DFT (PBE) gives tetragonal FeMn2CSi (#123) a N(E) within ~0.2 eV of EF of 0.796 states/eV per atom, a DOS spin polarization near EF of -43.76 % and a maximum site-projected spin moment of 0.951 Bohr magnetons.
DFT (r2SCAN) predicts that hexagonal NiPt (#187) has a N(E) within ~0.2 eV of EF of 1.137 states/eV per atom, an average Fermi velocity of 3.045 10⁵ m/s, a DOS spin polarization near EF of -69.44 % and a maximum site-projected spin moment of 0.901 Bohr magnetons. In the lab, Ni0.5Pt0.5 (alloy, Fm-3m) shows an ordered moment of 0.28 μB (for Ni, magnetic diffuse neutron scattering).
DFT (PBEsol) predicts that cubic CoNiAl (#216) has a N(E) within ~0.2 eV of EF of 1.658 states/eV per atom, an average Fermi velocity of 1.661 10⁵ m/s, a DOS spin polarization near EF of -71.54 % and a maximum site-projected spin moment of 1.306 Bohr magnetons.
DFT (PBE) predicts that orthorhombic WMo (#65) (+1.5% biaxial strain in (010), no Poisson relaxation) has a N(E) within ~0.2 eV of EF of 0.549 states/eV per atom, an average Fermi velocity of 7.425 10⁵ m/s and an average in-plane normal stress (+ tensile, − compressive) of 9.025 GPa.
PW91 gives orthorhombic MgAg2 (#63) a N(E) within ~0.2 eV of EF of 0.324 states/eV per atom.
DFT (PBE) predicts that MnCoPd3Ni3 (P-4m2) has a N(E) within ~0.2 eV of EF of 0.977 states/eV per atom, a DOS spin polarization near EF of -66.82 % and a maximum site-projected spin moment of 3.495 Bohr magnetons.
PBE+SOC predicts that rhombohedral MoIr (#166) has a N(E) within ~0.2 eV of EF of 0.814 states/eV per atom and an average Fermi velocity of 5.981 10⁵ m/s.
DFT (PBEsol) gives monoclinic Sn2Si3 (#12) (keeping the Ge2Si3 lattice) a N(E) within ~0.2 eV of EF of 0.104 states/eV per atom.